Calculated properties

hexagonal InSnCrH6 (P-6m2) by DFT-HSE06 → magnetic moment per atom 0.11 Bohr magnetons per atom
tetragonal Sc3TiPd4 (I4/mmm) by DFT-r2SCAN → calculated bandgap energy 0.00 eV
rhombohedral Y3AlTe6 (R-3), pressurized to 2 GPa by MACE-MPA-0 (machine-learned potential) → V/N 31.5 Å3/atom
orthorhombic TaNbNi2Si2 (Pmn21), pressurized to 8 GPa by vdW-DF-cx → density of states N(E) averaged over approximately EF ± 0.4 eV 0.573 states/eV per atom
In4NP2Sb (P3m1), P3m1 order with 30% unlike pairs by DFT-r2SCAN → density ρ 5.432 g/cm³, avg. NN distance rNN 2.443 Å, unit-cell parameter a 4.107 Å, cell parameter along the c axis 27.50 Å
hexagonal Ti2SnP (P63/mmc) by DFT-PBEsol → V/N 17.6 Å3/atom
orthorhombic Sr2PdLiAs2 (Pmma) by MACE-MPA-0 (machine-learned potential) → ΔHf -0.95 eV per atom
Pb2FeTaO6 (P4/mmm), -1.2% biaxial strain in the (110) plane by OFR2 (remark: not the ground state) → density of states N(E) averaged over approximately EF ± 0.2 eV 0.266 states/eV per atom, degree of spin polarisation around EF -49.33 %, largest local magnetic moment (spin contribution) 3.546 μ_B [experiment: unstrained Pb2FeTaO6 (alloy, R3m): ordered moment = 3.08 μB (for Fe, 10 K, neutron powder diffraction)]
CaCoGe (P4/nmm), at 6 GPa by DFT-HSE06 → calculated bandgap energy 0.00 eV
cubic perovskite BaNbO3 (Pm-3m), at 6 GPa by vdW-DF-cx → V/N 13.3 Å3/atom [experiment: BaNbO3 (Pm-3m) at ambient pressure: volume = 13.18 Å³/atom (diffraction)]
NiCu2In3 (P3m1) by SevenNet-l3i5 (machine-learned potential) → elastic constant C11 54.96 GPa, elastic constant C12 56.77 GPa, elastic constant C13 70.85 GPa, elastic constant C33 111.9 GPa, elastic constant C44 -10.98 GPa
tetragonal Ti4TaC5 (I4/m) by revTPSS → density of states N(E) averaged over approximately EF ± 0.2 eV 0.221 states/eV per atom
Mn3Ge (P63/mmc), at 12 GPa by DFT-PBEsol → magnetic moment per atom 1.01 Bohr magnetons per atom [experiment: Mn3Ge (D0_22, I4/mmm) at ambient pressure: saturation moment per atom = 0.23 μB (298 K, composition Mn3.4Ge)]
rhombohedral Ir3Te4 (R-3m), under biaxial strain of +1.6% in the (11-20) plane by DFT-PBEsol → density of states N(E) averaged over approximately EF ± 0.2 eV 0.862 states/eV per atom, energy relative to the unstrained structure 3.585 meV atom⁻¹, mean in-plane stress σ∥ (positive = tensile) 1.475 GPa
rhombohedral V2WFe2 (R-3m) by DFT-r2SCAN (remark: doubtful) → bulk modulus K 186 GPa
tetragonal BiFe2AlO6 (P4/mmm) by DFT-r2SCAN → unit-cell parameter a 5.371 Å, cell parameter along the c axis 3.803 Å, density ρ 6.715 g/cm³, avg. NN distance rNN 2.057 Å
VB (I41/amd), at 10 GPa by DFT-PBEsol → V/N 8.6 Å3/atom [experiment: VB (Cmcm) at ambient pressure: volume = 9.43 Å³/atom (diffraction)]
tetragonal Hf2PdSb3 (P-4m2) by DFT-r2SCAN → V/N 22.1 Å3/atom
orthorhombic CaSr2RhO5 (Immm) by PET-MAD-S 1.6 (machine-learned potential) (remark: without LO-TO splitting) → highest Γ-point phonon frequency 791 1/cm
TiV2NiSi2 (R-3m) by optB88-vdW → density of states N(E) averaged over approximately EF ± 0.2 eV 1.030 states/eV per atom
monoclinic Pb2HgO2Cl2 (C2/m), under biaxial strain of +2.4% in the (010) plane by SCAN → lowest photon energy hν with α ≥ 10 μm⁻¹ 3.421 eV, R(589 nm) 16.91 %, refractive index n (λ = 589 nm) 2.397, imaginary part of the refractive index at 589 nm 0.000, refractive index n (λ = 193 nm) 2.126, imaginary part of the refractive index at 193 nm 1.362
trigonal NaLi2YP2 (P-3m1) by DFT-r2SCAN → V/N 17.5 Å3/atom
Pd7Cd (Fm-3m), +2.4% biaxial strain in the (110) plane, other dimensions held by DFT-r2SCAN → calculated bandgap energy 0.00 eV
Cr2C (Fddd), -3% biaxial strain in the (001) plane by DFT-r2SCAN (remark: doubtful) → energy relative to the unstrained structure 34.73 meV atom⁻¹